First-principles data

tetragonal GeSeSnTe in P4/mmm, No. 123; PET-OMAD-S (machine-learned potential); G_VRH 24.15 GPa; Young's modulus (Voigt–Reuss–Hill average) 63.21 GPa; single-crystal elastic constant C11 84.07 GPa; single-crystal elastic constant C12 64.30 GPa; single-crystal elastic constant C13 12.50 GPa; single-crystal elastic constant C33 148.9 GPa
oP10-B4Fe, (010) plane strained biaxially by -1.5%; PBEsol; lattice parameter a 4.401 Å; b lattice parameter 5.300 Å; c lattice constant 2.947 Å; crystal density 4.787 g cm⁻³; nearest-neighbor distance averaged over all atoms 1.758 Å; min. B–1NN distance 1.701 Å [experiment: B4Fe (orthorhombic Pnnm): a = 4.579, b = 5.298, c = 2.999 Å (single crystal X-ray diffraction, on the paper's own axes)]
pyrite-type RhSe2; optB86b-vdW; calculated energy gap 0.00 eV [experiment: RhSe2 (phase not stated): optical gap 0.6 eV (298 K)]
trigonal MoReS3Se in P3m1, No. 156, (0001) plane strained biaxially by -3%; PBE+D3(BJ); N(E) within ~0.2 eV of EF 0.252 states/eV per atom; strain energy Es 21.18 meV per atom; average of the two in-plane principal stresses (tension taken as positive) -7.356 GPa
hexagonal potassium manganese iodide (KMnI3) in P63/mmc, No. 194; PW91+U (remark: doubtful); directional harmonic mean hole mass ⟨1/mh*⟩⁻¹ 1.206 m0
B2 RuTi in Pm-3m, No. 221; PBE; mean atomic volume 14.6 Å³/atom [experiment: volume 14.42 Å³/atom (diffraction)]
orthorhombic HfO6Si2 in C222, No. 21; HSE03; calculated energy gap 6.36 eV
rhombohedral Li2NbO6Sb in R-3, No. 148, in the Li2NbBiO6 lattice; SevenNet-l3i5 (machine-learned potential) (remark: without LO-TO splitting); highest phonon wavenumber at q = 0 (without LO–TO splitting) 759 1/cm
tetragonal nickel boride (Ni2B) in I4/mcm, No. 140; PBEsol; ΔHf -0.35 eV/atom [experiment: formation enthalpy -63.8 kJ/mol (tetragonal, 298 K)]
cubic sodium telluride (Na2Te) in Fm-3m, No. 225, under uniaxial strain of +2.4% in the [111] direction, other dimensions fixed; PW91 (remark: without LO-TO splitting); highest phonon wavenumber at q = 0 (without LO–TO splitting) 152 1/cm
RbZn4As3 in P4/mmm, -1.6% uniaxial strain along [110]; CHGNet 0.3.0+D3(BJ) (machine-learned potential); mean atomic volume 21.5 Å³/atom [experiment: unstrained RbZn4As3 (P4/mmm): volume 22.52 Å³/atom (200 K, diffraction)]
monoclinic indium scandium nitride (In2Sc3N5) in C2/m, No. 12, in the Y2Sc3N5 lattice; r²SCAN; calculated energy gap 1.99 eV
monoclinic C3GeO8 in C2, No. 5; SevenNet-l3i5+D3(BJ) (machine-learned potential); ΔHf -1.04 eV/atom
orthorhombic potassium tantalum oxide (KTaO3) in Cmcm, No. 63; LDA; mean atomic volume 18.8 Å³/atom [experiment: KTaO3 (Pm-3m): volume 12.69 Å³/atom (298 K, diffraction)]
AgAl in Cmmm, at 10 GPa; PET-OMAD-S (machine-learned potential); mean atomic volume 15.1 Å³/atom [experiment: AgAl (R-3m) at ambient pressure: volume 17.18 Å³/atom (diffraction)]
cubic Al3In intermetallic in Pm-3m, No. 221, (111) plane strained biaxially by +1.5%; LDA; N(E) within ~0.2 eV of EF 0.441 states/eV per atom; average of the two in-plane principal stresses (tension taken as positive) 1.036 GPa